Calculated properties

Fe2Co2Al3Si in P4/mmm, P4/mmm order with 8% unlike pairs
functional: r2SCAN
remark: doubtful: the run may have ended in a false, metastable or unconverged electronic or spin state
net magnetic moment: 0.04 μB/atom

trigonal magnesium cadmium zinc telluride (MgCd$_{2}$Zn$_{3}$Te$_{6}$) in P3m1
functional: r2SCAN
formation energy: -0.62 eV/atom

rhombohedral AuSbO$_{2}$ in R$\bar{3}$m
functional: PBEsol
volume: 17.0 Å³/atom

cubic magnesium indium nitride (Mg$_{2}$In$_{6}$N) in Fm$\bar{3}$m
functional: r2SCAN
remark: doubtful
density of states within about 0.2 eV of the Fermi level: 0.308 states/eV per atom

tetragonal Pb$_{5}$S$_{2}$SeTe$_{2}$ in I4mm, +0.8% (110) biaxial strain
functional: BLYP
mean electron effective mass: 1.29 m_e

monoclinic C$_{4}$H$_{8}$N$_{2}$O$_{4}$ in C2/m, pressure: 8 GPa
functional: MACE-MPA-0+D3(BJ) (machine-learned potential)
volume: 7.7 Å³/atom
expt.: C4H8N2O4 (C2/m) at ambient pressure: volume = 9.35 Å³/atom (diffraction)

orthorhombic Nb$_{2}$V$_{3}$Ru$_{3}$ intermetallic in Cmmm
functional: r2SCAN-L
theoretical band gap: 0.00 eV

monoclinic strontium chromium iron oxide (Sr$_{4}$CrFeO$_{6}$) in C2/m, +0.8% uniaxial strain parallel to [001]
functional: LDA
largest spin moment on one atom: 3.305 μB

monoclinic HfTi$_{2}$CrC$_{2}$N$_{2}$ in Cm, ordered Cm structure with 29% unlike-atom pairs
functional: r2SCAN
formation energy: -1.24 eV/atom

orthorhombic MnPt$_{2}$Ni$_{3}$ intermetallic in Pmmm, pressure: 12 GPa
functional: TM
density of states within about 0.2 eV of the Fermi level: 1.329 states/eV per atom
spin polarisation near the Fermi level: 3.28 %
largest spin moment on one atom: 3.040 μB

rhombohedral Al$_{3}$B$_{4}$N$_{7}$ in R3m, -1% uniaxial strain parallel to [11$\bar{2}$0]
functional: LDA
theoretical band gap: 3.00 eV

trigonal Ac$_{2}$SeTeF$_{2}$ in P$\bar{3}$m1
functional: M06-SX
volume: 25.1 Å³/atom

SiC in P3m1, -1% uniaxial strain along [1-100]
functional: Vashishta (force field)
volume: 10.2 Å³/atom
expt.: unstrained SiC (R3m): volume = 10.34 Å³/atom (diffraction)

tetragonal Y$_{2}$AuPd$_{3}$ intermetallic in P4mm, +1% uniaxial strain parallel to [100]
functional: PBEsol
energy relative to the unstrained cell: 0.352 meV/atom
uniaxial stress, positive in tension: 0.610 GPa

Y2SeO6 in I-42m, -3% biaxial strain in the (110) plane
functional: PBEsol
theoretical band gap: 3.60 eV

cubic CmPt$_{2}$ in Fd$\bar{3}$m, pressure: 12 GPa
functional: PBEsol
volume: 17.5 Å³/atom